[PBEsol] Zr4O (space group No. 148): E_form = -1.19 eV atom⁻¹
[r2SCAN+rVV10] MgCd3Te4 (space group I-42m): volume = 34.3 A^3/atom
[r²SCAN] HfCo3Si2 (space group No. 59) (remark: the magnetic order is undecided): magnetic moment per atom = 0.00 μ_B/atom
[the study of doping limits (r2SCAN, against HSE06's band edges)] Mg2CdS3 (space group No. 43): CBM energy minus n-type Fermi-level pinning energy = -0.23 eV, p-type Fermi level limit above Ev = 0.40 eV
[HSE06] orthorhombic strontium tin oxide (space group No. 62): calculated band gap = 3.54 eV; vs experimental value: optical gap 4.06 eV (perovskite)
[r²SCAN] SrSi2 (space group P4332): volume = 23.3 A^3/atom; vs experimental value: volume 23.04 Å³/atom (diffraction)
[r²SCAN] Y2Ge (space group No. 189), species: H2: energy released on H2 uptake = 2.40 eV per molecule, first-step H2 uptake by mass = 0.27 %
[HSE06] Sr5Bi2O2 (space group No. 46): calculated band gap = 1.59 eV
[r²SCAN] (170)-oriented GdNiGa2 surface (space group No. 63): WF = 3.21 eV
[r²SCAN] (101)-oriented Fe8AuSe15 surface (space group No. 1): surface energy σ = 0.31 J m⁻²
[r²SCAN] TmAgMo2O8 (space group P2/c): E_form = -2.32 eV atom⁻¹
[r²SCAN] Zn2GeAs4 (space group Pnma): volume = 21.7 A^3/atom